- CdGeO3 [C2/c]: hybrid DFT (HSE06) calculated direct band gap 3.43 eV, calculated band gap including spin-orbit coupling 3.26 eV
- Hf2Te3 [R-3]: G0W0 from r2SCAN hot-electron lifetime at 2 eV (G0W0) 3.07 fs, mean free path for inelastic scattering of 2 eV electrons at the G0W0 level 0.6 nm, mean free path for inelastic scattering of 5 eV electrons at the G0W0 level 0.7 nm, inelastic lifetime τ of 2 eV holes in the G0W0 approximation 9.9 fs, hole IMFP at 2 eV (G0W0) 4.3 nm
- orthorhombic Ca3In2As4 [Pnnm], (100) surface plane: r2SCAN+rVV10 (remark: may be polar) E_surf 0.83 J m-2
- cubic Li3Zn [Fm-3m]: r2SCAN+rVV10 shear modulus 7 GPa, elastic modulus (E) 19 GPa
- tetragonal LiCuO [I4/mmm], (001) surface plane: r2SCAN+U E_surf 0.57 J m-2
- hexagonal Hf5Sn3 [P63/mcm]: r2SCAN+rVV10, from the optical spectrum intraband plasma energy ħω_p 2.68 eV
- monoclinic MgBe2Te3 [Cc]: r2SCAN+rVV10 magnetic moment 0.00 μB per atom
- wadeite (K2ZrSi3O9): DFT (r2SCAN) shear modulus 41 GPa, elastic modulus (E) 103 GPa
- tetragonal Y4In2O [I4/mmm]: DFT (r2SCAN) ρ 5.66 g/cm3, energy above the lowest-energy combination of other phases 49 meV/atom, E_coh 4.74 eV per atom, N(EF) 0.17 per eV per atom
- ilmenite-type MgGeO3 [R-3], (0001) surface plane: r2SCAN+rVV10 E_surf 1.35 J m-2
- cubic AlN [F-43m]: DFT (r2SCAN) cell volume per atom 10.4 A^3/atom; vs measured: AlN (P63mc): volume = 10.43 Å³/atom (diffraction)
- Mg2CdS3 [Fdd2], (010) surface: r2SCAN+rVV10 ionization potential (IP) 6.64 eV